DFT results

At the rev-vdW-DF2 level, trirutile-type nickel tantalate shows a lattice parameter along the a axis of 4.748 Å and a c-axis lattice parameter of 9.088 Å. In the lab, it shows a = 4.7, c = 9.1 Å (trirutile).
According to MS2, vanadium metal (Im-3m) has a c33 of 270 GPa, a c44 of 3.0 GPa and a c66 of 3.0 GPa. In the lab, it shows a C44 of 43 GPa (single crystal, 300 K).
According to an optimally tuned hybrid with spin-orbit coupling, zircon-type lutetium vanadate (at the r²SCAN equilibrium geometry) has a computed smallest direct gap of 5.11 eV. Measurements on it find a band gap of 3.8 eV (single crystal).
According to r2SCAN, olivine-type cadmium orthogermanate has an atomic volume of 13.8 Å³ per atom. Measurements on Cd2GeO4 (Pnma) find a volume of 13.54 Å³/atom (diffraction).
According to r2SCAN with independent particles and HSE06's gap, where absorption reaches 1 per μm, barium manganese arsenide (I4/mmm) (at the r²SCAN equilibrium geometry) (remark: by direct transitions alone, 0.28 eV above the indirect gap) has a computed optical band gap energy of 1.33 eV. Measurements on it find a band gap of 0.86 eV (single crystal, infrared transmission).
At the PBEsol level, Tl2CdSnSe4 (I-42m) shows a ΔEf of -0.42 eV per atom.
According to PBE+D3, Zn3In2S6 (P3m1) has an atomic volume of 21.3 Å³ per atom. When it is measured, the volume is 22.29 Å³/atom (diffraction).
At the vdW-DF2 level, indium(III) hydroxide (R-3) shows a lattice parameter along the a axis of 11.668 Å and a c-axis lattice parameter of 7.054 Å.
According to LDA, CuInTe2 (I-42d) has a c33 of 74.2 GPa, a c44 of 30.9 GPa and a c66 of 31.6 GPa.
According to revTPSS, calcite-type cobalt(II) carbonate has a lattice parameter along the a axis of 4.675 Å and a c-axis lattice parameter of 14.779 Å. In experiments on it, a = 4.66, c = 15.08 Å (G0_1 type).
At the r2SCANh level, wurtz-stannite Cu2MgSiS4 shows a computed E_gap of 2.97 eV. In the lab, it shows a band gap of 3.2 eV (orthorhombic).
According to r2SCAN, thenardite (anhydrous sodium sulfate) (Fddd) has a clamped-ion dielectric permittivity ε(∞) of 2.19.
According to r2SCAN, at 300 K with vibrations, alpha-Sn (Fd-3m) has an atomic volume of 35.6 Å³ per atom. In the lab, it shows a volume of 34.19 Å³/atom (diffraction).
According to r2SCAN, PrCOB (Cm) (remark: of the electrons alone, at long wavelengths) has a refractive index (RI) of 1.75 and a birefringence Δn of 0.0325.
At the HSE06 level, Eu2W3O12 (C2/c) shows a computed E_gap of 3.26 eV.
At the BEEF-vdW level, perovskite YTiO3 (Pnma) shows a local spin moment on Ti of 0.66 μB. Measurements on it find an ordered moment of 0.753 μB (for Ti, the component along the 7.6 Å axis, at 2 K, by neutron diffraction, on a powder).